| Formula | Space group | Functional | Remark | ΔE_f [eV per atom] | lab value |
|---|---|---|---|---|---|
| Co2Si | P63/mmc | WC | doubtful: it includes the strain energy of another functional's geometry | -0.4 | Co2Si (Co2Si type, orthorhombic, Pnma): formation enthalpy -27.6 kcal/mol, or -0.399 eV/atom |
| RhIrW6 | Pm-3 | AM05 | - | 0.0 | - |
| MgTl2HfTe4 | P4/nbm | HSE | doubtful: it includes the strain energy of another functional's geometry | -0.7 | - |
| TiMo3Te8 | C2/m | r²SCAN+rVV10 | doubtful: it includes the strain energy of another functional's geometry | -0.4 | - |
| ScSeF | C2/m | HSE06+D3(BJ) | doubtful: it includes the strain energy of another functional's geometry | -2.8 | - |
| PtAg7 | C2/m | r²SCAN | - | 0.0 | - |
| Cu2Cd3O5 | Immm | SevenNet-l3i5 (machine-learned potential) | - | -0.7 | - |
| Ni2Sr3O5 | Cmmm | BEEF-vdW | doubtful: it includes the strain energy of another functional's geometry | -2.0 | - |
| Ga4NAs2Sb | R3m | DFT-LDA | doubtful: it includes the strain energy of another functional's geometry | -0.1 | - |
| Sn2Co3Cr2 | R3m | GGA-PBEsol | - | 0.1 | - |
| In4CuAg | C2/m | r²SCAN | - | 0.0 | - |
| AuCo2Zr2 | Immm | PET-OMat-S (machine-learned potential) | - | -0.4 | - |
| Al2Cu3Ti | P63/mmc | GGA-PBEsol | - | -0.3 | - |
| GaScGe | Cmcm | r²SCAN+rVV10 | - | -0.6 | - |
| MnSn2Te2F2 | P-4m2 | r²SCAN | - | -1.1 | - |
| ordered Cd0.75Hg0.25S0.75Se0.25 | Amm2 | PET-OMat-S (machine-learned potential) | - | -0.5 | - |
| Ag2PdF5 | C2/m | r²SCAN | doubtful: it includes the strain energy of another functional's geometry | -1.3 | - |
| ordered Cd0.875Hg0.125Se0.125Te0.875 | Pmm2 | SevenNet-0 (machine-learned potential) | - | -0.5 | - |
| potassium hexafluorozirconate (K2ZrF6) | P-62m | mBEEF | doubtful: it includes the strain energy of another functional's geometry | -3.6 | - |
| Pb2Pd4Mg3 | P-3m1 | LAK | doubtful: it includes the strain energy of another functional's geometry | -0.3 | - |
| BiInHg2Sr | C2/m | GGA-PBEsol | - | -0.4 | - |
| copper indium sulfide (CuInS2) | Aem2 | MACE-MPA-0 (machine-learned potential) | - | -0.5 | CuInS2 (I-42d): formation enthalpy -222 kJ/mol (give or take 0.034, from 902 to 1,110 K, by Knudsen-cell mass spectrometry) |
| Ca2AlTaO6 | Fm-3m | RPA@r²SCAN | - | -3.3 | - |
| RhCaP | P42/mmc | SevenNet-l3i5 (machine-learned potential) | - | -0.5 | - |